First-principles data

| Crystal | Symmetry | Case | expt. | Functional | Remark | Result |
|---|---|---|---|---|---|---|
| GaIn3P2As2 | P3m1, trigonal | - | - | MACE-MPA-0 (machine-learned potential) | - | volume per atom 27 Å3/atom |
| SiGe | Cm, monoclinic | (001) biaxial strain, ε = +0.8% | - | DFT-PBE | - | cell parameter a 20.57 angstrom; b 4.003 angstrom; unit cell dimension c 6.923 angstrom; density 3.737 g/cm³; mean NN distance 2.418 angstrom; min. Si–1NN distance 2.380 angstrom |
| GaInAs2 | Cm, monoclinic | biaxially strained by -3% in the (001) plane, cell otherwise fixed | unstrained Ga0.5In0.5As (alloy, F-43m): band gap = 0.75 eV | DFT-PBEsol | doubtful: the gap is so narrow that the bands may be crossed or inverted | theoretical smallest direct gap 0.034 eV |
| Ag2Li | Fd-3m, cubic | (001) biaxial strain, ε = -2% | - | AM05 | - | theoretical bandgap energy 0.0 eV |
| Ni2GeSi | P21/m | +1.2% uniaxial strain along [100] | - | DFT-PBEsol | - | volume per atom 13 Å3/atom |
| GaInS3 | R3c, rhombohedral | (0001) biaxial strain, ε = -3% | unstrained GaInS3 (P61): band gap = 2.73 eV (imaging spectroscopic ellipsometry) | PBE0 | - | theoretical bandgap energy 2.1 eV |
| pyrite-type FeTe2 | Pa-3, cubic | - | - | SevenNet-0 (machine-learned potential) | doubtful: it includes the strain energy of another functional's geometry | ΔE relative to Pnnm 28.18 meV atom⁻¹ |
| ZnMgO2 | Cm, monoclinic | Cm site ordering, fraction of unlike pairs = 50% | - | DFT-PBE | - | total energy minus that of the Cm configuration in which 56% of pairs are unlike 1.181 meV atom⁻¹ |